Calculated properties

Nb₂O₅ in #55
functional: DD-RSH-CAM with spin-orbit coupling
calculated energy gap: 3.7 eV
experiment: Nb2O5 (amorphous): band gap = 3.4 eV

KGd3S4F2 in P-3m1
functional: an estimate of Ce³⁺'s light (PBEsol ΔSCF and a learned potential's force constants, scaled to measurement)
estimated Eem (Ce³⁺, 5d→4f): 2.30 eV

AlLaO₅Sr₂ in #46
functional: PBEsol, at the ground state's structure
estimated depth of the Ce³⁺ 5d level below the conduction band edge: 0.59 eV

As₃₀GdSe₃₂Te₁₆V in #8
functional: r2SCAN+rVV10
remark: the magnetic order is undecided
magnetic moment per atom: 0.1 μB per atom

K2Ni7O14 in R-3
functional: r2SCAN+U+rVV10
shear modulus G: 35 GPa
Young's modulus: 90 GPa

La₂SnTe in #166
functional: DFT-r2SCAN
magnetic moment per atom: 0.0 μB per atom

O₈PTaY₂ in #119
functional: DD-r2SCANH with spin-orbit coupling
calculated energy gap: 7.8 eV

Sb₂TbY (101̄1) in #164
functional: r2SCAN+rVV10
work function Φ: 3.1 eV

Ga4SbP3 in Pmn21
functional: r2SCAN+rVV10
shear modulus G: 50 GPa
Young's modulus: 124 GPa

In₁₀Nb₃Zr in #38
functional: DFT-r2SCAN
bulk modulus: 94 GPa

La₉Ni₃₈ in #166
functional: DFT-r2SCAN
crystallographic density Dx: 8.46 g/cm^3
formation energy ΔEcp relative to the most competing phases: 19 meV atom⁻¹
atomization energy per atom: 4.74 eV/atom
total density of states (TDOS) at EF: 0.70 per eV per atom

H₃La₂N₃ in #12, compare: mixture
functional: LDA against the same mixture relaxed again
LDA decomposition energy (compound minus competing-phase mixture): -13 meV atom⁻¹

C₂Pt₄Ti₃ (0001) in #166
functional: DFT-r2SCAN
E_surf: 1.4 J/m2

Ca2SbN3 in C2/m
functional: DFT-r2SCAN
high-frequency dielectric constant ε∞ (r2SCAN): 6.66

LiO₃Pa (010) in #63
functional: DFT-r2SCAN
E_surf: 0.4 J/m2

H₂NaS₃ in #1
functional: r2SCAN+rVV10
formation energy: -0.4 eV/atom

CuMg₁₅Ni₁₆O₃₂ in #139
functional: DFT-HSE06
formation energy: -2.1 eV/atom

Al₈Mg₃S₁₀Sc₂Te₈ (0001) in #166
functional: r2SCAN+rVV10
VBM depth below vacuum (semi-local functional): 7.42 eV
CBM depth below vacuum (semi-local functional): 5.10 eV

Cs₃LaS₆SnTh (0001) in #182
functional: r2SCAN+rVV10
remark: may be polar
E_surf: 1.0 J/m2

Si₄Y₃ in #63
functional: DFT-r2SCAN
shear modulus G: 58 GPa
Young's modulus: 141 GPa

Zr3AlSi5 in Cmcm
functional: DFT-r2SCAN
formation energy: -0.7 eV/atom

BiAlSnO6 in P42nm
functional: r2SCAN+rVV10
calculated energy gap: 0.9 eV

B₈Ba₂₄InO₂₄Sb₇ in #164
functional: DFT-r2SCAN
shear modulus G: 26 GPa
Young's modulus: 66 GPa

LiSrCdAsS in P-3m1
functional: r2SCAN+rVV10
formation energy: -1.3 eV/atom

C₈Hf₄S₅Zr₈ in #187
functional: DFT-r2SCAN
crystallographic density Dx: 7.60 g/cm^3
formation energy ΔEcp relative to the most competing phases: 128 meV atom⁻¹
atomization energy per atom: 7.14 eV/atom
total density of states (TDOS) at EF: 0.16 per eV per atom

K5AgP2 in P63/mmc, neutral Ag vacancy, Ag-rich
functional: DFT-r2SCAN
E_f: 1.4 eV

Ge₄O₁₈Ta₂Zn₅ in #148, ion: Ni2+, site: Zn
functional: NEVPT2
d–d excitation energy to the ³T_2(F) state of nickel(II): 0.80 eV
Ni²⁺ ³T_1(F) absorption band energy: 1.38 eV
Ni²⁺ ³A_2 → ³T_1(P) transition energy: 3.07 eV

BrCl₄Cs₃Tb₂Te₂ in #59
functional: r2SCAN+rVV10
remark: 4f levels left out
calculated energy gap: 2.2 eV

RhAs in Pnma, (001) surface
functional: DFT-r2SCAN
work function Φ: 4.8 eV

BiTi6S13Cl in P1
functional: HSE06+D3
crystallographic density Dx: 3.90 g/cm^3
formation energy ΔEcp relative to the most competing phases: 59 meV atom⁻¹

H₄InNSSe in #19
functional: r2SCAN+rVV10
formation energy: -0.5 eV/atom

Mg11ZnP4N4 in P1
functional: r2SCAN, without spin-orbit coupling, over all directions
electron effective mass: 0.31 m_e